DFT results

* ordered Mg0.5Zn0.5O (space group R3m), -1.5% biaxial strain in the (0001) plane: DFT-PBEsol volume 11.6 Å³ per atom
* Li2Tl2STe3 (space group C2): hybrid DFT (HSE06) (remark: doubtful: it includes the strain energy of another functional's geometry) energy of formation -0.58 eV per atom
* ZnGeO3 (space group P-1): MACE-MPA-0 (machine-learned potential) energy of formation -1.64 eV per atom
* chalcopyrite zinc silicon arsenide: DFT-PBEsol volume 21.4 Å³ per atom
* CaZrGeO5 (space group C2/c), +1.6% biaxial strain in the (001) plane: r²SCAN+SOC energy relative to the unstrained cell 4.340 meV/atom, mean in-plane stress, positive in tension 3.171 GPa
* vanadium aluminum carbide MAX phase, -1% biaxial strain in the (10-10) plane: DFT-PBEsol calculated band gap 0.00 eV [experiment: unstrained V2AlC (MAX phase, P63/mmc): band gap = 0 eV (a metal, no gap)]
* MgCaO2 (space group R3m), at 4 GPa: r²SCAN+D4 volume 14.1 Å³ per atom
* Ag9Pt (space group P4/mmm): GFN1-xTB (tight binding) (remark: without LO-TO splitting) top optical phonon 162 cm⁻¹
* TlCdRhI6 (space group P312): DFT-PBEsol bulk modulus 18 GPa
* Ca2LaNbO6 (space group R3), +2% biaxial strain in the (0001) plane, other dimensions held: HSE06+BSE (remark: doubtful) binding energy of the lowest direct exciton 1.164 eV, energy of the lowest bright exciton 4.612 eV, refractive index at 589 nm with excitons 2.135
* ordered Hf0.5Ti0.5Sn2 (space group I422): optPBE-vdW density of states within about 0.4 eV of the Fermi level 0.717 states/eV per atom
* Hf3N (space group P6322): OFR2 density of states within about 0.4 eV of the Fermi level 0.496 states/eV per atom
* Mg3NiSc4 (space group Im-3m): DFT-PBEsol bulk modulus 62 GPa
* Fr4ZnP2 (space group R-3m): SCAN (remark: doubtful: it includes the strain energy of another functional's geometry) energy of formation -0.44 eV per atom
* InYAuAg (space group F-43m): DFT (LDA) (remark: doubtful) mean Fermi velocity 7.765 10⁵ m/s
* In3GaSbAs3 (space group Amm2): DFT (r2SCAN) energy of formation -0.35 eV per atom
* Sr2CoAuC (space group P4/mmm): DFT (LDA) energy of formation -0.19 eV per atom
* SiTe (space group F-43m): r²SCAN+rVV10 density 3.781 g/cm³, mean distance to the nearest neighbour 2.811 Å, lattice constant a 6.491 Å, shortest distance from Si to another atom 2.811 Å
* Ba3ZrAl2O9 (space group P-3m1): MS-B86bl density of states within about 0.4 eV of the Fermi level 0.719 states/eV per atom
* hydrogen (H) (space group P63/mmc), at 2 GPa: HSE06+D3 (remark: doubtful: two programs disagree under rVV10) calculated smallest direct gap 9.324 eV [experiment: H2 (solid, P63/mmc) at ambient pressure: band gap = 15.0 eV (solid molecular hydrogen)]
* In2TlAl2Sb5 (space group Imm2), at 1.5 GPa: DFT (r2SCAN) longest distance from Sb to its first shell of neighbours 2.848 Å, change in volume -2.981 %
* RbScZnBrCl5 (space group P1): B1WC calculated band gap 4.77 eV
* BaCuF4 (space group P4/mbm): DFT-PBEsol volume 16.1 Å³ per atom [experiment: BaCuF4 (Cmc21): volume = 14.46 Å³/atom (diffraction)]
* MgCdZr2Zn2 (space group Imma): hybrid DFT (HSE06) calculated band gap 0.00 eV
* Ga4AlBN6 (space group R3): r²SCAN+D4 volume 10.1 Å³ per atom
* GaAl6P7 (space group I-4m2): PET-OMat-S (machine-learned potential) volume 20.9 Å³ per atom
* WVRh6 (space group P-6m2): MACE-MPA-0 (machine-learned potential) elastic constant C44 105.8 GPa, Poisson's ratio (Hill average) 0.301, longitudinal speed of sound in a polycrystal 6.147 km/s, transverse speed of sound in a polycrystal 3.283 km/s, elastic Debye temperature 451.5 K
* K2HfRuO6 (space group Fm-3m), on the lattice of K2NbRuO6: DFT (r2SCAN) resistivity at 300 K 12.6 μΩ cm
* VFe3 (space group Pm-3m): CHGNet 0.3.0 (machine-learned potential) (remark: without LO-TO splitting) top optical phonon 258 cm⁻¹
* HgMg3S3Se (space group R3m): B3LYP calculated smallest direct gap 2.331 eV, shear modulus (Hill average) 20.55 GPa, Young's modulus (Hill average) 54.50 GPa, elastic constant C11 85.24 GPa, elastic constant C12 38.30 GPa, elastic constant C13 32.50 GPa
* FePt2Ni (space group P4/mmm), -0.75% uniaxial strain along [001]: PBEsol+DMFT largest lasting moment of a d shell in the paramagnet 2.813 μB, largest instantaneous moment of a d shell 2.978 μB
* SrPd2SiP (space group I4mm): rev-vdW-DF2 density of states within about 0.2 eV of the Fermi level 0.454 states/eV per atom